First-principles data

When Ga2Hg2Cu2TeS5 (space group P1) is calculated with PET-OMAD-S (machine-learned potential) (remark: without LO-TO splitting), the top optical phonon is 346 cm⁻¹. We ran HSE06 on MoMgSe4 (space group C2/c) (+1.5% (010) biaxial strain) and found that its computed smallest direct gap is 0.593 eV. We ran HSE06 on K2LiSb (space group F-43m) and found that its computed smallest direct gap is 1.652 eV. We ran BLYP on KO (potassium peroxide) (space group P42/mnm) and found that its computed band gap is 1.72 eV. When GaAlIn2P2Sb2 (space group Pm) is calculated with LDA (remark: doubtful: it includes the strain energy of another functional's geometry), the energy of mixing from InGaPSb and InAlPSb in the Pm structure is 0.756 meV/atom. We ran r2SCAN on YMgSiGe2 (space group P3m1) and found that its volume is 21.4 Å³ per atom. We ran r2SCAN on CuPdScY (space group Amm2) and found that its energy of formation is -0.57 eV per atom. When AlRuW (space group I4mm) is calculated with r2SCAN, the resistivity times mean free path, ρλ (in the basal plane) is 13.07 10⁻¹⁶ Ω m² and the resistivity times mean free path, ρλ (along c) is 10.59 10⁻¹⁶ Ω m². We ran HISS on chalcopyrite ZnSiSb2 and found that its volume is 27.1 Å³ per atom. When CuAuCs4As2 (space group C2/m) (uniaxial [100] strain of +1.5%) is calculated with PBEsol (remark: doubtful), the mean electronic relative permittivity is 7.571 and the long-wavelength refractive index (mean over directions) is 2.752. We ran HLE16 on SrYAgSeTe2 (space group Cmcm) and found that its hole mass (harmonic mean over directions) is 0.523 m_e. When Al4Co2Mn (space group R-3m) is calculated with BLYP (remark: not the ground state), the net moment is 0.43 μB per atom. When Ba3As2P4N8O6 (space group P-1) (uniaxial [001] strain of +1.2%) is calculated with r2SCAN (remark: without LO-TO splitting), the top optical phonon is 1181 cm⁻¹. When Cu4TiMg (space group F-43m) is calculated with SCAN, the energy of formation is -0.12 eV per atom. When In2SeBr4 (space group I4/mmm) is calculated with rev-vdW-DF2, the bulk modulus is 15 GPa. When zinc-blende BeSe (space group F-43m) is calculated with LDA, the bulk modulus is 84 GPa. In experiments on BeSe (F-43m), the bulk modulus is 92.2 GPa (zinc blende (B3), powder, 300 K). We ran PBEsol on Ca2RbO6At (space group R-3) and found that its static permittivity is 9.8. We ran HSE06+D3(BJ) on AuAgS2 (space group C2/m) and found that its lowest optical phonon at the zone centre (negative if imaginary) is 37.24 cm⁻¹. We ran PBEsol on Pb3CdTeSSe2 (space group Amm2) (remark: without LO-TO splitting) and found that its top optical phonon is 139 cm⁻¹. When half-Heusler PtTiGe (space group F-43m) (uniaxial [110] strain of +0.75%) is calculated with GW (G0W0 from HSE06), the computed band gap is 1.43 eV. When Ag2Au3 (space group C2/m) is calculated with EAM (force field), the shear modulus (Hill average) is 32.78 GPa, the Young's modulus (Hill average) is 91.31 GPa, the Poisson's ratio (Hill average) is 0.393, the longitudinal speed of sound in a polycrystal is 3.414 km/s, the transverse speed of sound in a polycrystal is 1.433 km/s and the elastic Debye temperature is 188.4 K. When PbTiF6 (space group Fm-3m) is calculated with r2SCAN+rVV10+SOC, the energy of formation is -3.21 eV per atom. When PtSnTi2S8 (space group P3m1) is calculated with HLE17, the mean electron mass is 1.15 electron masses. When PtSSe (space group C2/m) (-1.2% (100) biaxial strain) is calculated with rVV10, the computed smallest direct gap is 0.754 eV. When VBa2S2Se2 (space group I4/mmm) is calculated with r2SCAN, the energy of formation is -1.80 eV per atom. When AlGaMgSeS2Te (space group P1) ((001)-plane biaxial strain: +1.6%, cell clamped out of plane) is calculated with PBEsol, the computed smallest direct gap is 1.995 eV. We ran HSE06 on SrLiAs (space group P4/nmm) and found that its energy of formation is -1.15 eV per atom. When SnSr4Te5 (space group R-3m) is calculated with SOGGA, the energy of formation is -1.38 eV per atom. We ran PBEsol on Cd2BeTe3 (space group P3m1) (remark: without LO-TO splitting) and found that its top optical phonon is 461 cm⁻¹. We ran r2SCAN on SnRh7 (space group Fm-3m) and found that its density is 12.13 g/cm³, its mean distance to the nearest neighbour is 2.728 Å, its lattice constant a is 7.717 Å and its mean distance from the Rh site to its 12 nearest neighbours is 2.728 Å. When B5P2As2Sb (space group R3m) is calculated with r2SCAN, the energy of formation is -0.08 eV per atom. When Mg2CdS2Se (space group Cmc21) is calculated with HSE06, the computed smallest direct gap is 3.418 eV.